* YCu₂Sb₂S₂O₄ (I4/mmm), neutral antisite antimony on the copper sublattice (Sb_{Cu}), 44-atom host supercell: r²SCAN+D3(BJ)-ATM+SOC DOS near E_F (about ±0.4 eV) 0.215 states/eV per atom
* CoPt5 (Cmmm): r2SCAN ΔH_f -0.1 eV/atom
* La₃AlGa₄SnO₁₄ (P3): PBEsol average volume per atom 13 Å3/atom
* BiTeO₄ (P1): LDA computed largest energy gap near the Fermi level 2.426 eV, computed occupied-unoccupied gap 2.426 eV
* Ba₂IrPt₃Ge₄ (P4̄m2): r2SCAN a-axis lattice constant 4.434 Å, lattice parameter c 10.51 Å
* MoNi2Si3 (R3m), Nb substituting for Mo, 1 in 4: PET-OMat-S (machine-learned potential) ΔE_sub -0.8 eV
* BaMg₅Pt₂ (Immm): r2SCAN ΔH_f -0.6 eV/atom
* CdCl2-type CdBr₂, isolated sheet, 3 monolayers: rev-vdW-DF2 IP 7.3 eV
* Ni₇Sn₈ (P2/m): r2SCAN DOS near E_F (about ±0.4 eV) 0.391 states/eV per atom
* Ag₅Al (Cmmm), (010) surface, 12.1 Å slab: r2SCAN (remark: doubtful) DOS near E_F (about ±0.2 eV) 0.277 states/eV per atom
* YSc3In2N6 (P3m1): DD-r²SCANH+SOC computed largest energy gap near the Fermi level 1.603 eV, computed occupied-unoccupied gap 1.603 eV
* CoCrO4 (Cmcm): r2SCAN average volume per atom 12 Å3/atom; vs lab value: volume = 11.92 Å³/atom (diffraction)
* FePd2Cu (I4/mmm), (100) surface, 5.8 Å film: PBEsol+SOC work function 4.8 eV
* MoSn₂O₆ (P4₂/mnm), (001) surface, 9.7 Å slab: PBEsol total magnetic moment per atom 0.0 μB per atom
* RbSb₂ (C2/m): MACE-MPA-0 (machine-learned potential) average volume per atom 42 Å3/atom
* SrPdTe (I4₁md), (110) surface, 14.1 Å slab: optB88-vdW (remark: doubtful: it includes the strain energy of another functional's geometry) specific surface energy 0.6 J m-2
* Au₈Ag₃Al₂ (Cmmm), (010) surface, 22.4 Å slab: r2SCAN DOS near E_F (about ±0.2 eV) 0.294 states/eV per atom
* CsPbI3 (Cmcm), neutral Cs vacancy, 30-atom cell, from the pure elements: LDA (remark: doubtful: it includes the strain energy of another functional's geometry) defect formation enthalpy ΔH_f 4.3 eV
* delafossite AgInO₂, gallium substituting for silver (Ga_{Ag}), site fraction 1/7: r2SCAN ΔE_sub -0.4 eV
* Pd₃S₄ (Fd3̄m), selenium substituting for sulfur (Se_{S}), site fraction 1/32: OFR2 DOS near E_F (about ±0.4 eV) 0.449 states/eV per atom
* TaIrNiZn (I-4m2), (100) surface, 7.8 Å film: PET-OMat-S (machine-learned potential) specific surface energy 2.2 J m-2
* Ag₂CuSnTe₄ (I4̄2m), (100) surface, 15.3 Å slab: MACE-MPA-0 (machine-learned potential) specific surface energy 0.4 J m-2
* In3Ga4AlN8 (R3m), neutral In interstitial, 48-atom cell, from the pure elements: BEEF-vdW (remark: doubtful: it includes the strain energy of another functional's geometry) defect formation enthalpy ΔH_f 6.1 eV
* Al₃Sc₆In₂GaN₁₂ (P1̄): LDA computed band gap E_g 1.3 eV